DFT results

tetragonal Hf₈Ru₃Ni (P4/mmm) | PET-OMat-S (machine-learned potential) | mean atomic volume: 18 Å³ per atom
tetragonal NiCo₃Ag₃Cu (P4̄m2) | DFT (PBEsol) | mean atomic volume: 13 Å³ per atom
monoclinic Ga₅NPAs₃ (Cm), at 8 gigapascals | r2SCAN meta-GGA | mean atomic volume: 18 Å³ per atom
tetragonal LaNiGeN (P4/nmm) | PET-OMat-S (machine-learned potential) | mean atomic volume: 16 Å³ per atom
tetragonal Y₂Mn₃NiSi₄ (P4̄m2) | HISS (remark: doubtful) | mean atomic volume: 17 Å³ per atom
Pd7Ni2Sn2Sb (P-3m1) | PET-MAD-S 1.6 (machine-learned potential) | mean atomic volume: 15 Å³ per atom
triclinic C₁₂H₁₈As₂O₅ (P1), at 1.5 gigapascals | PET-OMat-S+D3(BJ) (machine-learned potential) | mean atomic volume: 9 Å³ per atom
rhombohedral zinc diphosphide (R3m), (112̄0) plane strained biaxially by +1% | r2SCAN meta-GGA | mean atomic volume: 16 Å³ per atom; vs observed: unstrained ZnP2 (P41212): volume 19.99 Å³/atom (diffraction)
tetragonal Hf₂Ge (I4/mcm) | DFT-LDA | mean atomic volume: 18 Å³ per atom
tetragonal Ta₂Co (I4/mcm), uniaxial strain ε = -3% along [110] | DFT (PBEsol) | mean atomic volume: 15 Å³ per atom; vs observed: unstrained Ta2Co (I4/mcm): volume 15.49 Å³/atom (diffraction)
tetragonal nickel dioxide (I4₁/amd) | DFT-LDA | mean atomic volume: 10 Å³ per atom
AsNO2F6 (C2/m), at 1 GPa | rev-vdW-DF2 | mean atomic volume: 12 Å³ per atom
tetragonal AgScSiSe₄ (I4̄) | r2SCAN-L | mean atomic volume: 26 Å³ per atom
MnFe (P-6m2), P-6m2 order with 64% unlike pairs | MEAM (force field) | mean atomic volume: 12 Å³ per atom
cubic NaAg₃HfTe₄ (P4̄3m) | DFT (PBEsol) | mean atomic volume: 31 Å³ per atom
KCNS (Pbcm), +1% uniaxial strain along [100] | DFT (PBEsol) | mean atomic volume: 21 Å³ per atom; vs observed: unstrained KCNS (Pbcm): volume 20.93 Å³/atom (diffraction)